First-principles data

Compound & Space group & System & Functional & Remark & Result & lab value \\
\hline
C10H10Br6IN2P & C2/m & - & GW (G₀W₀@r2SCAN) & - & calculated direct band gap 3.105 eV & - \\
tetragonal IrLiSnZr & P4/nmm & - & DFT-r2SCAN & - & average DOS within approximately ±0.4 eV of the Fermi level 0.507 states/eV per atom; relative energy E_rel (reference: F-43m ordering) 372.7 meV/atom & - \\
orthorhombic GeO₄V & Cmmm & - & DFT-HSE06 & - & magnetic moment 0.2 Bohr magnetons per atom & - \\
orthorhombic FeGePb & Pbcm & - & DFT-r2SCAN & - & formation energy per atom 0.3 eV/atom & - \\
rhombohedral C₂NOZr₄ & R-3m & - & MS2 & doubtful: it includes the strain energy of another functional's geometry & formation energy per atom -1.7 eV/atom & - \\
monoclinic C₄H₈N₂S₄ & C2/m & - & HSE06+D3(BJ) & - & calculated direct band gap 1.813 eV; hole conductivity effective mass (directional harmonic mean) 0.989 m0 & - \\
Pb3HgSSe3 & Cm & - & MACE-MPA-0 (machine-learned potential) & - & softest optical mode frequency at q = 0 (negative if unstable) 28.39 cm⁻¹ & - \\
cubic CuV₇ & Im-3m & - & DFT-r2SCAN & - & density 6.723 g/cm3; average nearest-neighbor distance 2.564 Å; lattice parameter a 5.921 Å; average of the 8 shortest interatomic distances from the Cu site 2.564 Å & - \\
tetragonal FeNi₄Pt₄Ru & P4mm & -0.75% equibiaxial strain in (110) & DFT-PBEsol & - & relative change in the (110) interplanar spacing 0.790 % & - \\
tetragonal GeO₈SiTi₂ & I-4 & - & SevenNet-0 (machine-learned potential) & - & softest optical mode frequency at q = 0 (negative if unstable) 103.3 cm⁻¹ & - \\
tetragonal Au₄Ga & I-42m & - & DFT (LDA) & doubtful: it includes the strain energy of another functional's geometry & formation energy per atom 0.1 eV/atom & - \\
NbNi4 & R-3m & - & PET-OMat-S (machine-learned potential) & - & bulk modulus B 176 GPa & - \\
tetragonal LaNd₂OSn & P4/mmm & -1% equibiaxial strain in (001) & PET-OMat-S (machine-learned potential) & - & cell volume per atom 25 A^3/atom & - \\
rhombohedral hexalithium uranate & R-3m & +3% biaxial strain in (0001), no Poisson relaxation & DFT-PBEsol & - & softest optical mode frequency at q = 0 (negative if unstable) 75.97 cm⁻¹; ε∞ (isotropic average) 3.178; orientationally averaged refractive index in the long-wavelength limit 1.783; Δn (ne − no) -0.078 & - \\
monoclinic Ta₄VW & C2/m & sheared by +2.25% between the [010] and [001] axes & DFT-r2SCAN & - & average DOS within approximately ±0.2 eV of the Fermi level 1.188 states/eV per atom; elastic strain energy 2.117 meV/atom; shear stress component 1.480 GPa & - \\
trigonal CdSe₄Te₂Zn₅ & P31m & -1.6% equibiaxial strain in (0001) & vdW-DF3-opt2 & - & calculated direct band gap 0.708 eV & - \\
tetragonal Ag₂Rh₅ & I4/mmm & - & DFT-PBEsol & - & softest optical mode frequency at q = 0 (negative if unstable) 70.14 cm⁻¹ & - \\
tetragonal Ba₅OSb₂Se & P4/mmm & - & MACE-MPA-0 (machine-learned potential) & - & formation energy per atom -1.6 eV/atom & - \\
monoclinic Bi₃LiNa₂S₈Zr & C2/m & - & DFT-PBEsol & doubtful & hole conductivity effective mass (directional harmonic mean) 0.466 m0 & - \\
CaPtO3 & Cmcm & - & MACE-MPA-0 (machine-learned potential) & - & cell volume per atom 12 A^3/atom & volume 11.40 Å³/atom (diffraction) \\
trigonal Al₃O₂Sc₉ & P-3m1 & -1.2% axial strain in the [11-20] direction & DFT-r2SCAN & doubtful: the average over energy may be far from the value at the Fermi level itself, and can even change the other way & average DOS within approximately ±0.4 eV of the Fermi level 0.845 states/eV per atom & - \\
trigonal Au₂CoCuIn₂ & P3m1 & - & PET-OMat-S (machine-learned potential) & - & softest optical mode frequency at q = 0 (negative if unstable) 47.28 cm⁻¹ & - \\
HfTiZr4In4 & P4/m & - & PET-OMat-S (machine-learned potential) & without LO-TO splitting & maximum zone-center phonon frequency (no LO-TO splitting) 229 cm⁻¹ & - \\
monoclinic C₁₆H₆F₄N₂O₂ & P2₁/c & pressure: 2 GPa & r2SCAN+D3(BJ) & - & lattice parameter a 12.65 Å; unit-cell parameter c 10.86 Å; density 2.026 g/cm3; average nearest-neighbor distance 1.219 Å; smallest first-neighbour distance of carbon 1.079 Å; longest C bond length in the first coordination shell 1.481 Å & C16H6F4N2O2 (P21/c): a = 12.708, b = 4.634, c = 11.596 Å (single crystal, 100 K, synchrotron single-crystal X-ray diffraction, on the paper's own axes) \\
orthorhombic zinc silicon phosphide & Pna2₁ & - & PBE0 & - & calculated electronic band gap 3.0 eV & ZnSiP2 (chalcopyrite, I-42d): band gap 2.1 eV (earlier experiments on single crystals) \\
FeGaO4 & I41md & - & OFR2 & doubtful: the gap is so narrow that the bands may be crossed or inverted & calculated direct band gap 0.230 eV & - \\
Sc2Pd4ZnIn & R-3m & +0.75% biaxial strain in the (11-20) plane & PET-OMAD-S (machine-learned potential) & - & elastic strain energy 1.066 meV/atom; mean in-plane stress σ∥ (positive = tensile) 1.380 GPa & - \\
VZrPt2S8 & P3m1 & at 0.5 GPa & r2SCAN+D3(BJ) & - & magnetic moment 0.1 Bohr magnetons per atom & - \\
monoclinic CrRh₂Te₄ & C2/m & - & v2-sregTM & - & calculated electronic band gap 0.0 eV & - \\
tetragonal AlFeGa & I4mm & pressure: 4 GPa & PBEsol+DMFT & - & largest long-lived d-shell local moment in the paramagnetic state 0.157 μB; max. instantaneous d moment 1.631 μB; m*/m_band 1.426 & - \\
ScBr2I & C2/m & +2.4% biaxial strain in the (001) plane & RS-DDH & - & calculated electronic band gap 4.3 eV & - \\
rhombohedral magnesium metagermanate & R3 & -3.6% biaxial strain in (0001), no Poisson relaxation & DFT-r2SCAN & doubtful & hole conductivity effective mass (directional harmonic mean) 2.094 m0 & - \\